First-principles data

1. cubic BaF$_{2}$ (space group Fm$\bar{3}$m, #225), point defect Y$_{\mathrm{Ba}}$, substituted fraction x = 1/8: vdW-DF-C09 energy of substitution 1.95 eV
2. ordered Si$_{0.5}$Sn$_{0.125}$Ge$_{0.375}$ (space group P$\bar{4}$3m, #215): DFT (r2SCAN) E$_{f}$ 0.08 eV atom⁻¹
3. geversite (PtSb$_{2}$), (0 0 1) surface plane, thickness t = 13.1 Å: DFT (r2SCAN) (remark: doubtful: it includes the strain energy of another functional's geometry) E$_{surf}$ 0.81 J m-2
4. CsGeBr2Cl (space group Cm), (010) surface, 12.0 Å film: DFT-PBE ionization potential (IP) 5.86 eV
5. ordered HfSe$_{0.75}$Te$_{1.25}$ (space group P3m1, #156), point defect P$_{\mathrm{Se}}$ (site 3 of 3), 11.1% P-doped: DFT-PBE electronic DOS in a window of about ±0.4 eV centered on the Fermi energy 0.241 states/eV per atom
6. B$_{4}$Fe$_{2}$Mo (space group Immm, #71): DFT-PBEsol atomic volume 8.1 Å3/atom; vs experiment: volume = 8.47 Å³/atom (diffraction)
7. ordered Mg$_{0.2}$Zn$_{0.8}$O (space group I$\bar{4}$, #82): DFT-PBE atomic volume 12.5 Å3/atom
8. β-Ge$_{3}$N$_{4}$, point defect v$_{\mathrm{N}}^{×}$ (site 2 of 2), simulation box of 28 atoms: DFT-PBEsol (remark: doubtful) net μ$_{spin}$ per cell 0.388 Bohr magnetons, largest single-site spin moment (m$_{max}$) 0.065 Bohr magnetons
9. Hf2AsO2Br (space group P21, no. 4): DFT-PBE E$_{f}$ -2.13 eV atom⁻¹
10. CsCl-type LiHg (space group Pm-3m): AM05 electronic DOS in a window of about ±0.4 eV centered on the Fermi energy 0.308 states/eV per atom
11. Ga$_{2}$InO$_{6}$Sc (space group R3, #146), point defect Ga$_{\mathrm{In}}^{×}$, 40-atom simulation cell, with respect to the elemental phases: SevenNet-l3i5 (machine-learned potential) ΔE$_{f}$ -0.45 eV
12. B$_{6}$N$_{5}$P (space group R3, #146), point defect B$_{\mathrm{P}}^{×}$, simulation box of 48 atoms: DFT (r2SCAN) net μ$_{spin}$ per cell 1.999 Bohr magnetons
13. cubic O$_{7}$P$_{2}$Ti (space group Pa$\bar{3}$, #205), point defect Si$_{\mathrm{P}}$, substituted fraction x = 1/8: DFT-PBEsol net μ$_{spin}$ per cell 1 Bohr magnetons, largest single-site spin moment (m$_{max}$) 0.131 Bohr magnetons
14. K$_{2}$O (space group P$\bar{3}$, #147), point defect N$_{\mathrm{O}}$ (6-fold site), substituted fraction x = 1/9: DFT-PBE average distance from the impurity site to the 6 nearest atoms 3.118 Å, relative variation of the volume per atom 3.765 %
15. (11$\bar{2}$0)-oriented Li$_{3}$Sb surface (space group P6$_{3}$/mmc, #194), thickness t = 9.1 Å: DFT (LDA) computed smallest direct gap 0.701 eV; vs experiment: Li3Sb (Fm-3m): smallest direct gap = 3.1 eV (film, optical)
16. (11$\bar{2}$0)-oriented AlBN$_{2}$ surface (space group R3m, #160), thickness t = 5.7 Å: DFT-PBE computed band-gap energy 2.62 eV